Calculated properties

Cd6S2SeTe3 (space group Cm), (001)-plane biaxial strain: +2%, cell clamped out of plane
functional: mTASK
hole effective mass (harmonic mean over directions): 0.362 m_e

rhombohedral BN, shear strain of +3% between the [1-100] and [11-20] directions
functional: LDA
remark: doubtful
hole effective mass (harmonic mean over directions): 0.895 m_e

Ta3CoNi2Si3 (space group P3m1)
functional: r2SCAN
formation energy: -0.20 eV atom⁻¹

AlB2-type YB2 (space group P6/mmm)
functional: r2SCAN
incompressibility: 167 GPa

Fe13Ge3 (space group Pm-3m), +1.5% [110] uniaxial strain
functional: PBEsol
volume per atom: 11.2 A^3/atom

CuBiOTe (space group P4/nmm)
functional: HSE06
computed minimum vertical band gap: 0.755 eV

Cd3Se2S (space group Pm)
functional: PBEsol
volume per atom: 27.1 A^3/atom

HfSn4S4Se6 (space group P3m1)
functional: rMGGAC
strong-absorption onset (α = 10 μm⁻¹): 2.453 eV
optical reflectivity at a wavelength of 589 nm: 27.88 %
refractive index at 589 nm: 3.229
589 nm extinction coefficient: 0.150
refractive index at 193 nm: 2.564
193 nm extinction coefficient: 2.381

InScAl2N4 (space group P3m1), lattice fixed to that of InGaAl2N4
functional: mBJ
computed minimum vertical band gap: 2.613 eV

Co5Pd2 (space group Immm), spin-paired calculation
functional: LDA
remark: doubtful: it includes the strain energy of another functional's geometry
total energy with respect to the ferromagnetically initialised solution: 137.8 meV per Co atom

Nb3GaN (space group Cmcm)
functional: PET-MAD-S 1.6 (machine-learned potential)
shear modulus (VRH average): 96.27 GPa
isotropic Young's modulus in the Voigt–Reuss–Hill (VRH) scheme: 247.7 GPa
Voigt-Reuss-Hill Poisson ratio ν_VRH: 0.286
longitudinal wave speed cL in a polycrystal: 6.208 km/s
transverse acoustic velocity vT in polycrystalline form: 3.398 km/s
Debye temperature derived from elastic moduli: 463.2 K

Ge2N2O (space group Cmc21), shear strain of +1.12% between the [100] and [010] directions
functional: PBEsol
CBM effective mass: 0.32 m_e

Cd2HgZnS4 (space group Pm), -3% biaxial strain in the (001) plane
functional: r2SCAN
hole effective mass (harmonic mean over directions): 0.365 m_e
energy relative to the unstrained structure: 12.35 meV atom⁻¹
avg. in-plane stress (+ = tension): -2.626 GPa

Ti4AuIn3 (space group P4/mmm)
functional: rev-vdW-DF2
N(E) within ~0.2 eV of EF: 0.903 states/eV per atom

CaInI3 (space group R3m)
functional: PBEsol
shear modulus (VRH average): 6.15 GPa
isotropic Young's modulus in the Voigt–Reuss–Hill (VRH) scheme: 16.10 GPa
second-order elastic constant C11: 22.56 GPa
second-order elastic constant C12: 9.02 GPa
second-order elastic constant C13: 10.82 GPa

C (space group P43212)
functional: B1WC
computed minimum vertical band gap: 6.810 eV
measured: C (diamond, Fd-3m): smallest direct gap = 7.3 eV (Γ25'v to Γ15c)

Ba2ZnO3 (space group Immm), +1% [100] uniaxial strain
functional: r2SCAN
remark: doubtful
hole effective mass (harmonic mean over directions): 1.617 m_e

Tl2MnF4 (space group I4/mmm)
functional: r²SCAN0
magnetization M: 0.71 μB/atom

Mg4IrPtIn2 (space group P-6m2)
functional: optB88-vdW
volume per atom: 20.0 A^3/atom

Na2Al2As3 (space group P21/c), biaxial ε∥ = -1.2%, (010) plane
functional: PET-MAD-S 1.6 (machine-learned potential)
energy relative to the unstrained structure: 1.621 meV atom⁻¹
avg. in-plane stress (+ = tension): -0.966 GPa

Zn4SSe2Te (space group Pmm2)
functional: WC
computed energy band gap: 0.93 eV

TiTcPtAl (space group F-43m)
functional: PET-OMat-S (machine-learned potential)
lowest Γ-point phonon frequency excluding acoustic modes (imaginary reported as negative): 188.8 cm⁻¹

C6H4S4 (space group P21/c), at 3 GPa
functional: r²SCAN+D3(BJ)-ATM
volume per atom: 11.8 A^3/atom
measured: C6H4S4 (P21/c) at ambient pressure: volume = 13.96 Å³/atom (150 K, diffraction)

BaAu2F12 (space group P-4m2)
functional: rev-vdW-DF2
volume per atom: 17.8 A^3/atom

Nb2TiMo (space group P4/mmm), +0.5% [001] uniaxial strain
functional: r2SCAN
lattice constant a: 3.209 Å
cell length c: 6.660 Å
ρ: 7.983 g/cm³
average distance from each atom to its closest neighbor: 2.788 Å
smallest first-neighbour distance of titanium: 2.870 Å
d_max from Ti to its first coordination shell: 3.330 Å

Nb3WTi2C6 (space group P-3m1)
functional: PET-OMAD-S (machine-learned potential)
incompressibility: 270 GPa

Sr4As2ClBr (space group Cmmm), P2/m ordered phase, 62% dissimilar pairs
functional: r2SCAN
volume per atom: 31.2 A^3/atom

GaAlNSb (space group Pmc21)
functional: r2SCAN
volume per atom: 18.4 A^3/atom

Mg2CdZn2O5 (space group I-4m2)
functional: SevenNet-0 (machine-learned potential)
shear modulus (VRH average): 35.15 GPa
isotropic Young's modulus in the Voigt–Reuss–Hill (VRH) scheme: 95.73 GPa
second-order elastic constant C11: 181.6 GPa
second-order elastic constant C12: 61.71 GPa
second-order elastic constant C13: 104.2 GPa
second-order elastic constant C33: 134.9 GPa

CsRbPb2Br6 (space group P4/mmm)
functional: MACE-MPA-0+D3(BJ) (machine-learned potential)
remark: without LO-TO splitting
maximum zone-center phonon frequency (no LO-TO splitting): 182 cm⁻¹

Zn4GeSTe4 (space group I4mm)
functional: SevenNet-0 (machine-learned potential)
remark: doubtful: it relaxed to a cell whose proportions differ from the given one's by over 8%
volume per atom: 25.0 A^3/atom

PbHgS2 (space group P21/m)
functional: r²SCAN+rVV10
ρ: 7.734 g/cm³
average distance from each atom to its closest neighbor: 2.582 Å
lattice constant a: 6.757 Å
cell parameter along the b axis: 4.057 Å
cell length c: 7.554 Å
cell angle beta (conventional cell): 101.9 deg